Ge1 Pd6 Si2 (P-62m, no. 189) by r²SCAN → atomic volume 14.5 Å^3/atom
ilmenite-type LiNbO3 by PBEsol → atomic volume 11.0 Å^3/atom; vs measured: volume 11.26 Å³/atom (diffraction)
TiSnS2Se2 (P2/m) by PBE+D3(BJ) → atomic volume 21.9 Å^3/atom
Hf1 O8 Si2 Zr1 (I-4m2, no. 119) by PBEsol → atomic volume 10.8 Å^3/atom
MgCdZn2S4 (Cm) by PET-OMat-S (machine-learned potential) → atomic volume 22.3 Å^3/atom
Ag3 As1 Ca3 P2 (P-62m, no. 189) by PET-OMAD-S+D3(BJ) (machine-learned potential) → atomic volume 18.7 Å^3/atom
C5 Hf4 Ti1 (C2/m, no. 12) by PET-MAD-S 1.6 (machine-learned potential) → atomic volume 12.1 Å^3/atom
Cd9 Hg1 S12 Zn2 (Cm, no. 8) by PBEsol → atomic volume 23.8 Å^3/atom
Cu1 Ga1 S2 (P3m1, no. 156) by SevenNet-0 (machine-learned potential) → atomic volume 19.4 Å^3/atom; vs measured: Cu1 Ga1 S2 (I-42d): volume 18.72 Å³/atom (diffraction)
Hg1 Te6 Zn5 (Cm, no. 8) by PBEsol → atomic volume 28.7 Å^3/atom
O3 Si1 Zn1 (Cm, no. 8) by PBEsol → atomic volume 9.9 Å^3/atom; vs measured: O3 Si1 Zn1 (C2/c): volume 11.05 Å³/atom (diffraction)
Ag3 Pd1 (P-6m2, no. 187) by PBEsol → atomic volume 16.0 Å^3/atom
YNb5VSn6 (Cmm2) by PBEsol → atomic volume 20.6 Å^3/atom
Bi1 S1 Sb1 Te2 (R3m, no. 160) by PBE+D3(BJ) → atomic volume 29.5 Å^3/atom
K1 Li2 P1 S4 (I-42m, no. 121) by PET-OMat-S (machine-learned potential) → atomic volume 21.9 Å^3/atom
Mo3 Nb2 W1 (Cmm2, no. 35) by PET-OMat-S (machine-learned potential) → atomic volume 16.6 Å^3/atom
La1 Ni1 Si1 (I41md, no. 109) by PBE → atomic volume 20.5 Å^3/atom
As1 In5 P4 (Imm2, no. 44) by MACE-MPA-0 (machine-learned potential) → atomic volume 27.2 Å^3/atom
zinc blende AlP (F-43m, no. 216) by optB88-vdW → atomic volume 21.2 Å^3/atom
zinc-blende InSb (F-43m) by r²SCAN → atomic volume 35.2 Å^3/atom; vs measured: volume 34.12 Å³/atom (diffraction)
ZrSnGe2O8 (P-1) by PBEsol → atomic volume 10.0 Å^3/atom
hexagonal BaVS3 (P63/mmc, no. 194) by PBE → atomic volume 22.3 Å^3/atom; vs measured: volume 22.06 Å³/atom (diffraction)
Cl1 Cu1 P1 Sb1 (P3m1, no. 156) by LDA → atomic volume 20.1 Å^3/atom
ZnAl2O4 spinel by PBEsol → atomic volume 9.5 Å^3/atom; vs measured: volume 9.46 Å³/atom (diffraction)
YTaO4 (P21) by PBEsol → atomic volume 11.7 Å^3/atom; vs measured: YTaO4 (P2/c): volume 12.21 Å³/atom (diffraction)
alpha-LiGaO2 (R-3m) by vdW-DF-cx → atomic volume 9.2 Å^3/atom; vs measured: LiGaO2 (Pna21): volume 10.75 Å³/atom (diffraction)
Al5 In2 (C2/m, no. 12) by RPBE → atomic volume 20.7 Å^3/atom
Al1 Ga1 N4 Sc2 (Cm, no. 8) by LDA → atomic volume 9.9 Å^3/atom
Hg4 Te5 Zn1 (I-4m2, no. 119) by MACE-MPA-0+D3(BJ) (machine-learned potential) → atomic volume 33.9 Å^3/atom
Mg1 Ni2 Sn1 (Fm-3m, no. 225) by PBE → atomic volume 14.7 Å^3/atom; vs measured: volume 14.17 Å³/atom (diffraction)
half-Heusler HfPtGe by PBEsol → atomic volume 19.0 Å^3/atom
As1 Sb1 (C2/m, no. 12) by SevenNet-l3i5 (machine-learned potential) → atomic volume 27.7 Å^3/atom; vs measured: As1 Sb1 (R-3m): volume 25.35 Å³/atom (diffraction)